Simulation summary

At the PBE level, B6Co22In (No. 225) shows a formation energy of -0.10 eV per atom.

At the PBEsol level, CdZn2O3 (Cm) (+1% uniaxial strain along [010]) shows an energy relative to the unstrained cell of 0.286 meV/atom and a uniaxial stress, positive in tension of 0.854 GPa.

At the PBE level, Al3CuIrPt (No. 99) shows a volume of 14.0 Å³ per atom.

In experiments on Cu2MnSn (Fm-3m), the saturation moment per atom is 1.02 μB. At the r2SCAN level, Cu2MnSn (No. 63) shows a magnetic moment of 0.99 μB per atom.

According to PBE+D3(BJ), S2Se2VW (No. 156) (same cell size and shape as TaWS2Se2) has a magnetic moment of 0.13 μB per atom.

At the PBEsol level, ordered PbS0.25Se0.75 (No. 139) (uniaxial [001] strain of +1.5%) shows a mean transverse strain of -0.130 %.

According to PBE, NbSi6Ta2 (No. 21) has a density of states within about 0.2 eV of the Fermi level of 0.368 states/eV per atom.

According to rigid-ion Morse (force field), ordered Sr0.5Ca0.5O (No. 166) (uniaxial [0001] strain of +1.2%) has an energy relative to the unstrained cell of 0.652 meV/atom and a uniaxial stress, positive in tension of 1.197 GPa.

At the rigid-ion Morse (force field) level, SnGe2SiO8 (Cmmm) shows a bulk modulus of 265 GPa.

At the PBE level, Co4Pb13Pr7 (No. 83) shows a lattice constant a of 11.77 Å and a lattice constant c of 4.661 Å.

As measured, FeGa3 (P42/mnm) has a volume of 16.07 Å³/atom (diffraction). According to PBE, iron trigallide (No. 136) has a volume of 16.2 Å³ per atom.

At the r2SCAN level, Al2InO6Sc (No. 8) shows a volume of 10.8 Å³ per atom.

When SiC (P63mc) is measured, a = 3.073, c = 10.05 Å (4H) and the density is 3.2 g/cm³ (4H). At the PBE level, 4H-carborundum (No. 186) shows a lattice constant a of 3.100 Å, a lattice constant c of 10.15 Å, a density of 3.152 g/cm³ and a mean distance to the nearest neighbour of 1.898 Å.

At the HSE06 level, CrS2Se2W (No. 156) shows a calculated smallest direct gap of 1.002 eV.

According to PBEsol, ordered Ga1.5Al0.5NP (No. 156) has a volume of 15.3 Å³ per atom.

At the r2SCAN level, Cd4SeTe5Zn2 (No. 25) shows a longest distance from Cd to its first shell of neighbours of 2.825 Å.

At the MEAM (force field) level, Fe3Mn (No. 25) (remark: without LO-TO splitting) shows a highest zone-center phonon of 253 cm⁻¹.

In the lab, unstrained AgBiO3 (ilmenite-type, R-3) shows a = 5.641, c = 16.118 Å (296 K, neutron powder diffraction) and a density of 8.18 g/cm³ (296 K, from unit cell, neutron powder diffraction). According to r2SCAN, ilmenite silver bismuthate (uniaxial [0001] strain of +2.4%) has a lattice constant a of 5.651 Å, a lattice constant c of 16.17 Å, a density of 8.127 g/cm³, a mean distance to the nearest neighbour of 2.165 Å, a shortest distance from O to its first shell of neighbours of 2.118 Å and a longest distance from O to its first shell of neighbours of 2.353 Å.

According to PBE+D3, Al8Se5S3 (P3m1) has a hole mass (harmonic mean over directions) of 0.533 m_e.

According to PBE, As2Ga5NP2 (No. 160) has a lattice constant a of 3.849 Å, a lattice constant c of 47.11 Å, a density of 4.735 g/cm³ and a mean distance to the nearest neighbour of 2.290 Å.

At the PET-OMat-S+D3(BJ) (machine-learned potential) level, Cd2MgTe3 (No. 156) (+1% biaxial strain parallel to (0001)) shows a volume of 34.5 Å³ per atom.

According to PW91, B2 nickel monosilicide (No. 221) (remark: doubtful: it includes the strain energy of another functional's geometry) has an energy relative to the P213 structure of 127.1 meV/atom.

Experiment gives Ag2O (Pn-3m) a = 4.72 Å (cubic, 298 K) and a density of 7143 kg/m³, or 7.143 g/cm³ (290 K). According to PBEsol, cubic disilver oxide (No. 224) has a lattice constant a of 4.716 Å, a density of 7.340 g/cm³ and a mean distance to the nearest neighbour of 2.042 Å.

According to r2SCAN, ordered InP0.5As0.5 (No. 115) has a volume of 27.1 Å³ per atom.

According to r2SCAN+rVV10, GaGeSbTe4 (No. 119) has a density of states within about 0.2 eV of the Fermi level of 0.410 states/eV per atom.

According to PBE, GeSn2 (No. 164) (under 4.5 GPa) has a volume of 29.5 Å³ per atom.

According to PBEsol, ordered W0.5Mo0.5Se0.5TeS0.5 (No. 156) (+1.5% biaxial strain parallel to (0001)) (remark: doubtful: it includes the strain energy of another functional's geometry) has an energy relative to the unstrained cell of 7.104 meV/atom.

At the PBE+D3(BJ) level, MoReSe8W2 (No. 6) shows a volume of 20.3 Å³ per atom.

According to PBE+D3(BJ), zirconium(IV) iodide (No. 15) (-0.75% biaxial strain parallel to (001)) has a volume of 38.8 Å³ per atom.

At the PET-OMAD-S (machine-learned potential) level, C3Hf3SnZr (No. 156) (under 6 GPa) shows a volume of 16.3 Å³ per atom.

At the PBEsol level, BaO3PdSr (No. 44) shows a calculated smallest direct gap of 0.613 eV.

According to PBE, CMnP2V3 (No. 189) has a magnetic moment of 0.22 μB per atom.